Bulk modulus: theory against experiment

benitoite-type BaTiSi3O9
- expt.: 117.9 GPa (benitoite, low-pressure hexagonal, single crystal, single-crystal X-ray diffraction compression)
- calculated, DFT-PBE: 108 GPa
- calculated, DFT-r2SCAN: 120 GPa
- calculated, PBE0: 120 GPa

antifluorite Mg2Ge (Fm-3m)
- expt.: 54.6 GPa (Voigt average from measured stiffnesses)
- calculated, DFT-HSE06: 54.5 GPa
- calculated, DFT-PBEsol: 52.96 GPa
- calculated, DFT (LDA): 56.43 GPa

orthorhombic As2O5
- expt.: 78.1 GPa
- calculated, DFT-r2SCAN: 96.9 GPa
- calculated, r²SCAN+rVV10: 98 GPa

NbAs (I41md)
- expt.: 179.6 GPa (tetragonal, powder, 300 K, high-pressure XRD)
- expt.: 180 GPa (tetragonal, high-pressure XRD)
- calculated, DFT-HSE06: 182.2 GPa
- calculated, DFT (LDA): 185.5 GPa
- calculated, DFT-PBEsol: 177.6 GPa

Mn (I-43m)
- expt.: 131 GPa (powder, X-ray diffraction in a diamond anvil cell to 42 GPa)
- expt.: 124 GPa (compressibility)
- expt.: 118 GPa (293 K)
- expt.: 123.56 GPa (298 K)
- calculated, DFT-r2SCAN: 65 GPa

RbH (Pm-3m)
- expt.: 18.4 GPa (8-coordinate, high-pressure phase)
- calculated, AFQMC: 18.89 GPa
- calculated, DFT-r2SCAN: 15 GPa

zinc-blende GaAs (F-43m)
- expt.: 75.4 GPa (298 K, adiabatic)
- expt.: 75 GPa (cubic)
- calculated, DFT-PBEsol: 69.35 GPa
- calculated, DFT-PBE: 60.97 GPa
- calculated, DFT (LDA): 74.48 GPa

rucklidgeite (PbBi2Te4)
- expt.: 41.5 GPa (powder, synchrotron X-ray diffraction in a diamond anvil cell)
- calculated, r²SCAN+rVV10: 33 GPa